DFT results

crystal	symmetry	system	theory	remark	result	experimental value
ordered Ti0.5Zr0.5C	P63mc	-	DFT (PBEsol)	-	average volume per atom 13 Å^3/atom	-
ordered W0.25Mo0.75C	Pmm2	(001) plane strained biaxially by +0.8%	DFT-LDA	-	electronic density of states near the Fermi level (within about 0.2 eV) 0.208 states/eV per atom	-
SnSi4C5	P3m1	-	MACE-MPA-0 (machine-learned potential)	-	modulus of rigidity (Hill average) 127.7 GPa; E_VRH 313.5 GPa; c11 379.9 GPa; c12 103.0 GPa; c13 79.19 GPa; c33 448.6 GPa	-
Ca2AuN	Fm-3m	under an applied pressure of 10 GPa	LAK	-	directional harmonic mean hole mass ⟨1/mh*⟩⁻¹ 0.268 m0	-
MoSSe	-	two-dimensional crystal, strained -2% along both in-plane axes	GFN1-xTB (tight binding)	-	lowest optical phonon frequency at Γ (imaginary shown as negative) 106.5 cm⁻¹	-
FeCo2Pd	Pmmm	-	r2SCAN meta-GGA	doubtful: it includes the strain energy of another functional's geometry	ΔHf 0.0 eV atom⁻¹	-
GeF2	P212121	-	r2SCAN+rVV10	doubtful: two programs disagree under rev-vdW-DF2	average volume per atom 15 Å^3/atom	volume = 16.73 Å³/atom (diffraction)
hcp K	P63/mmc	-	DFT (PBE)	-	average volume per atom 74 Å^3/atom	K (Im-3m): volume = 75.62 Å³/atom (diffraction)